GeSi2N4 (Pm), +2% biaxial strain in the (001) plane, other dimensions held by GFN1-xTB (tight binding) -> me* 0.79 m₀
RhCu (P6̄m2, No. 187) by PBEsol -> average volume per atom 12.7 Å³ per atom
Ta2VSi6 (C222) by PET-OMAD-S (machine-learned potential) -> lowest zone-center optical phonon frequency (negative if imaginary) 125.5 1/cm
SnPt₂Te₆, 2D slab by LDA -> ionization potential 4.92 eV
PbZnSe₂ (P6̄m2, No. 187) by rev-vdW-DF2 -> average volume per atom 30.9 Å³ per atom
fcc Ir (Fm-3m) by PBEsol -> density of states within about 0.2 eV of the Fermi energy 0.905 states/eV per atom, mean Fermi speed 7.939 10⁵ m/s, isotropic shear modulus μ (Hill approximation) 242.3 GPa, polycrystalline Young's modulus (Hill) 602.6 GPa, elastic stiffness coefficient c11 648.9 GPa, elastic stiffness coefficient c12 262.5 GPa [lab value: shear modulus 214 GPa, Young's modulus 528 GPa, C11 596 GPa (0 K), C12 242 GPa (fcc, 298 K)]
TlGaSeTe (R3m, No. 160) by LDA -> elastic stiffness coefficient c44 13.04 GPa, νH 0.266
Ba₂ZrTiO₆ (Amm2, No. 38), +2.25% shear strain between [010] and [100] by PBE+U -> me* 0.67 m₀